Simulation summary

CaMgS₂ in R3̄m, No. 166 | a hybrid's calculation of manganese's light (HSE06 ΔSCF on r2SCAN+U's structure, scaled to measurement) | emission energy E_em of Mn²⁺ 1.997 eV
Fe₂BeSi in I4/mmm, No. 139, (111) surface | r²SCAN | surface formation energy 2.4 J m⁻²
Rb2CuF5 in Pnma, (001) surface, slab: large | r²SCAN | r²SCAN adsorption energy of O 4.542 eV | ΔE_ads(OOH) at the r²SCAN level 4.37 eV | difference in adsorption energy (O minus OOH) at the r2SCAN level 0.17 eV
MgMo₂O₄ in Pnma, No. 62 | r2SCAN+U | K_0 164 GPa
Ca₄N₂S in Pnma, No. 62 | HSE06 | calculated E_gap 3.0 eV
PtIn in P63/mmc, (21-30) surface | r²SCAN | surface formation energy 1.1 J m⁻²
Pb₃Bi₂Te₂S₄ in R3̄m, No. 166, (0001) surface | r2SCAN+rVV10 | surface formation energy 0.1 J m⁻²
MgRu2O6 in P42/mnm | r²SCAN | K_0 203 GPa